Simulation summary

compound & space group & case & functional & result & measured \\
\hline
Ge6MnNi4 & I-42m & - & r2SCAN meta-GGA & bulk modulus 119 GPa & - \\
CHf2N3Zr2 & P3m1 & under 4.5 GPa & PET-OMat-S (machine-learned potential) & volume 11.9 Å³/atom & - \\
F2O2Pd & P-1 & - & evGW0@PBEsol & calculated band gap 2.81 eV & - \\
CaSi2 & P4_2/mnm & - & HSE06 hybrid DFT & calculated band gap 0.00 eV & CaSi2 (6-layer polytype, R-3m): band gap 0 eV (metallic, no gap) \\
As2CrSe6 & R3 & (0001) plane strained biaxially by +1.6% & HSE06 hybrid DFT & calculated band gap 0.00 eV & - \\
Y3Ru2In & P4/mmm & - & GGA-PBEsol & bulk modulus 92 GPa & - \\
NbSe2 & P6_3/mmc & +3% uniaxial strain parallel to [1-100] & GFN1-xTB (tight binding) & density of states within about 0.4 eV of the Fermi level 1.017 states/eV per atom; energy relative to the unstrained cell 3.125 meV/atom; uniaxial stress, positive in tension 1.874 GPa & - \\
NaTe & P6_3/mmc & under 0.5 GPa & GGA-PBEsol & volume 30.9 Å³/atom & - \\
CSi4Sn3 & Pmm2 & (001) plane strained biaxially by +2% & r2SCAN meta-GGA & volume 22.4 Å³/atom & - \\
As3Ba2PRu4 & Amm2 & - & GGA-PBEsol & density of states within about 0.2 eV of the Fermi level 0.350 states/eV per atom; shear modulus (Hill average) 47.72 GPa; Young's modulus (Hill average) 121.4 GPa; Poisson's ratio (Hill average) 0.272; longitudinal speed of sound in a polycrystal 4.471 km/s; transverse speed of sound in a polycrystal 2.501 km/s & - \\
TiO2 & P63/mmc & - & PBE0 & calculated band gap 5.72 eV & TiO2 (TiO2(B)): band gap 3.0 eV (n-type) \\
Cl2CrF4La & I4/mmm & (001) plane strained biaxially by -1% & HSE06 hybrid DFT & largest spin moment on one atom 2.557 μB & - \\
Ca2HgPt2 & Immm & - & HSE06 hybrid DFT & bulk modulus 79 GPa & - \\
cubic O3SrV & Pm-3m & +6.75% shear deformation between [110] and [001] & vdW-DF2 & net magnetic moment 0.16 μB/atom & - \\
PrPd2In & Fm-3m & on the lattice of PrAg2In & GGA-PBEsol & mean distance to the nearest neighbour 3.037 Å; mean distance from the Pd site to its 8 nearest neighbours 3.037 Å & - \\
Hf6VSb2 & P-62m & - & BLYP & density of states within about 0.2 eV of the Fermi level 0.802 states/eV per atom & - \\